Simulation summary

Formula	Space group	Case	Functional	Remark	Result	measured
hcp Rh	P63/mmc	-	DFT-PBE	doubtful	mean Fermi velocity ⟨v<sub>F</sub>⟩ 3.670 10⁵ m/s	-
WVS4	P-6m2, no. 187	neutral v_W, supercell of 24 atoms	PBE+D3(BJ)	-	N(E) within ~0.4 eV of E<sub>F</sub> 0.590 states/eV per atom; spin polarization near E<sub>F</sub> -6.22 %; M<sub>tot</sub> per cell 2.889 Bohr magnetons; max. atomic spin moment m<sub>s</sub> 0.662 Bohr magnetons	-
Y2Sc2AlN5	R3m	Hf substituting for Y (site 1 of 2), 1 in 6	PET-MAD-S 1.6 (machine-learned potential)	-	ΔE<sub>sub</sub> -1.0 eV	-
FeSb<sub>2</sub>(010) slab	Pnnm, no. 58	13.0 Å film	DFT-PBE	-	mean NN distance 2.566 Å; extent of the slab's atomic coordinates along the surface normal 11.85 Å; shortest interatomic contact 2.548 Å	-
Ba<sub>2</sub>AgAuBi<sub>2</sub>	P-6m2, no. 187	-	DFT-PBEsol	doubtful: it includes the strain energy of another functional's geometry	E<sub>form</sub> -0.7 eV per atom	-
MgTiN2	Pnma	(001) surface, 7.1 Å film	PBE+rVV10L	-	computed energy band gap 1.6 eV	-
ordered Sn<sub>0.375</sub>Ge<sub>0.625</sub>	Cm, no. 8	-	DFT-r2SCAN	-	E<sub>form</sub> 0.1 eV per atom	-
W<sub>3</sub>MoTe<sub>4</sub>Se<sub>4</sub>	Pm, no. 6	-	DFT-r2SCAN	-	N(E) within ~0.4 eV of E<sub>F</sub> 0.230 states/eV per atom	-
ordered Ge<sub>0.75</sub>Sn<sub>0.25</sub>	P3m1, no. 156	-	SevenNet-l3i5 (machine-learned potential)	-	cell volume per atom 26 Å³/atom	-
Ag<sub>2</sub>NiSn(100) slab	Pmn2<sub>1</sub>, no. 31	4.6 Å film	DFT-r2SCAN	-	γ<sub>surf</sub> 0.8 J/m^2	-
3C-SiC	F-43m	Sb substituting for Si, 1 in 16	DFT-PBE	-	a-axis lattice constant 4.418 Å; ⟨d<sub>NN</sub>⟩ (dopant site, 4-fold coordination) 2.094 Å; atomic volume change ΔΩ/Ω<sub>0</sub> 2.671 %	-
zinc-blende Si<sub>0.5</sub>Sn<sub>0.5</sub>(110) slab	-	4.3 Å film, hydrogen-capped	HSE06@PBE	-	ionization potential (IP) 5.3 eV	-
Li<sub>4</sub>C<sub>2</sub>PN<sub>3</sub>	Amm2, no. 38	-	DFT-PBEsol	-	E<sub>form</sub> -0.5 eV per atom	-
ordered Sc<sub>0.5</sub>In<sub>0.5</sub>N	Pmm2, no. 25	-	DFT (LDA)	-	computed energy band gap 1.3 eV	-
Ge9Si	R3m	-	DFT-PBEsol	-	a-axis lattice constant 3.994 Å; lattice constant c 48.84 Å	-
PbCdSeTe	R3m	-	DFT-PBE	-	elastic stiffness constant C<sub>33</sub> 68.22 GPa; elastic stiffness constant C<sub>44</sub> 21.15 GPa; Poisson's ratio (Hill) 0.326; longitudinal wave speed c<sub>L</sub> in a polycrystal 3.114 km s⁻¹; transverse elastic wave velocity in the polycrystal 1.583 km s⁻¹; Debye temperature (elastic) 171.4 K	-
NiCuAl	P3m1, no. 156	neutral point defect Al<sub>Ni</sub>, 27-atom cell, from the pure elements	PET-OMat-S (machine-learned potential)	-	ΔE<sub>f</sub> -0.5 eV	-
rock-salt ScN(001) slab	-	11.3 Å film	DFT-PBE	-	ionization potential (IP) 3.6 eV	-
NiAuSn2	P-3m1	(11-20) surface, 6.3 Å film	DFT-PBE	-	N(E) within ~0.2 eV of E<sub>F</sub> 0.582 states/eV per atom	-
Li4Cd2SiGeO8	Pm	neutral Li vacancy (site 1 of 2), 32-atom cell, from the pure elements	DFT-PBEsol	-	ΔE<sub>f</sub> 5.4 eV	-
Ta<sub>2</sub>BP(11-20) slab	R-3m, no. 166	6.7 Å film	DFT-r2SCAN	-	work function 4.5 eV	-
CuNi<sub>3</sub>	Pm-3m, no. 221	-	DFT-PBEsol	doubtful	magnetization M 0.4 μ_B/atom	-
WGeSi	I4mm, no. 107	point defect Sn<sub>Ge</sub>, 1 in 9	DFT-PBEsol	-	a-axis lattice constant 3.271 Å; lattice constant c 8.069 Å; ⟨d<sub>NN</sub>⟩ (dopant site, 10-fold coordination) 2.731 Å; atomic volume change ΔΩ/Ω<sub>0</sub> 1.778 %	-
MoFe2B4	Immm	(001) surface, 6.2 Å film	DFT-r2SCAN	-	computed energy band gap 0.0 eV	-
W<sub>2</sub>Mo<sub>2</sub>S<sub>7</sub>Te	P3m1, no. 156	neutral point defect V<sub>Mo</sub> (next to 3 S and 3 Te), 36-atom cell	PBE+D3(BJ)	doubtful	M<sub>tot</sub> per cell 0.319 Bohr magnetons; max. atomic spin moment m<sub>s</sub> 0.094 Bohr magnetons	-
LiBiSeTe	Pmn2<sub>1</sub>, no. 31	-	DFT-PBEsol	-	E<sub>form</sub> -0.5 eV per atom	-
BaCuRuAs2	I-4m2	-	vdW-DF-cx	doubtful: it includes the strain energy of another functional's geometry	E<sub>form</sub> -0.5 eV per atom	-
alpha-Ga2O3	R-3c	(0001) surface, 4.5 Å film	DFT-r2SCAN	-	computed energy band gap 2.9 eV	bulk Ga2O3 (α, corundum, R-3c): band gap = 5.1 eV
MgAg<sub>2</sub>Al(110) slab	Fm-3m, no. 225	9.2 Å film	EAM (force field)	-	γ<sub>surf</sub> 0.7 J/m^2	-
Ta(110) slab	Im-3m, no. 229	11.6 Å film	DFT-r2SCAN	-	work function 4.8 eV	work function = 4.8 eV (bcc, (110) face)
Co<sub>3</sub>Ir	P6<sub>3</sub>/mmc, no. 194	-	DFT-PBE	-	cell volume per atom 12 Å³/atom	-
bcc Nb(110) slab	-	13.9 Å film	DFT-PBEsol	-	N(E) within ~0.2 eV of E<sub>F</sub> 1.375 states/eV per atom	-